Calculated properties

Y2RuZn3 (space group R-3m) (compare: mixture) was studied in DFT-LDA, where its calculated Eg (LDA) equals 0.00 eV.
Within DFT-LDA, LiCaBO3 (space group P63/m) (compare: elements) is found to have a calculated Eg (LDA) of 4.29 eV.
FePO4 (space group C222) (compare: structure) was studied in DFT-LDA, where its calculated Eg (LDA) equals 1.19 eV.
LaOsI (space group P-3m1) (compare: mixture) was studied in DFT-LDA, where its calculated Eg (LDA) equals 0.00 eV.
Within DFT-LDA, Na2CrO4 (space group Fd-3m) (compare: structure) is found to have a calculated Eg (LDA) of 2.75 eV.
Within DFT-LDA, LiOCN (space group R3m) (compare: mixture) is found to have a calculated Eg (LDA) of 4.62 eV.
Within DFT-LDA, Y2O3 (space group R-3c) (compare: structure) is found to have a calculated Eg (LDA) of 4.40 eV. Measurements on Y2O3 (Ia-3) find a band gap of 5.6 eV (approximate value).
NaLiB2O4 (space group P21/c) (compare: mixture) was studied in DFT-LDA, where its calculated Eg (LDA) equals 5.48 eV.
Within DFT-LDA, GeB4O8 (space group C2/c) (compare: mixture) is found to have a calculated Eg (LDA) of 5.31 eV.
Heusler ScNi2Ga (compare: mixture) was studied in DFT-LDA, where its calculated Eg (LDA) equals 0.00 eV.
Within DFT-LDA, CrO3 (space group Ama2) (compare: mixture) is found to have a calculated Eg (LDA) of 1.85 eV. When it is measured, the optical gap is 2.0 eV (crystalline).
Within DFT-LDA, PdAuSn8 (space group C222) (compare: mixture) is found to have a calculated Eg (LDA) of 0.00 eV.
ScRh3B (space group Pm-3m) (compare: mixture) was studied in DFT-LDA, where its calculated Eg (LDA) equals 0.00 eV.
CeOs3B2 (space group P6/mmm) (compare: mixture) was studied in DFT-LDA, where its calculated Eg (LDA) equals 0.00 eV.
Within DFT-LDA, YTaN2 (space group P63/mmc) (compare: mixture) is found to have a calculated Eg (LDA) of 0.00 eV.
Ta11W3Pt2Se2 (space group P4mm) (compare: mixture) was studied in DFT-LDA, where its calculated Eg (LDA) equals 0.00 eV.
Ra3AsI3 (space group Pmmm) (compare: mixture) was studied in DFT-LDA, where its calculated Eg (LDA) equals 0.93 eV.
Pt2C2O2Cl3 (space group Cm) (compare: mixture) was studied in DFT-LDA, where its calculated Eg (LDA) equals 1.40 eV.
NdCuO2 (space group R-3m) (compare: mixture) was studied in DFT-LDA (remark: 4f levels left out), where its calculated Eg (LDA) equals 2.22 eV. Measurements on it find an optical gap of 3.14 eV (powder).